ordered TiS0.5Se1.5 (Pmm2, #25), on the lattice of V2SSe3
functional: r²SCAN+rVV10
remark: doubtful: the gap is so narrow that the bands may be crossed or inverted
calculated minimum direct energy gap: 0.053 eV

beta-beryllium nitride, +3% biaxial strain in the (0001) plane, other dimensions held
functional: rSCAN
calculated minimum direct energy gap: 5.228 eV
experiment: Be3N2 (Ia-3): band gap = 3.8 eV (film, ellipsometry)

C2H7N3O2 (P-1, #2), at 2 GPa
functional: r²SCAN+D4
calculated minimum direct energy gap: 3.942 eV

Ge2ZrSnO6 (Pm, #6)
functional: DFT (PBEsol)
calculated minimum direct energy gap: 2.722 eV

Pb2H4O2SSe (Pc)
functional: HSE06 hybrid DFT
calculated minimum direct energy gap: 2.296 eV

Cd2ZnS2Te (P3m1, #156)
functional: HSE12s
calculated minimum direct energy gap: 0.573 eV

C3H3BrN2O3 (P21/m, #11), -1% biaxial strain in the (001) plane
functional: rVV10
calculated minimum direct energy gap: 2.824 eV

Li3LuAs2 (P-3m1, #164)
functional: r²SCAN+SOC
calculated minimum direct energy gap: 1.633 eV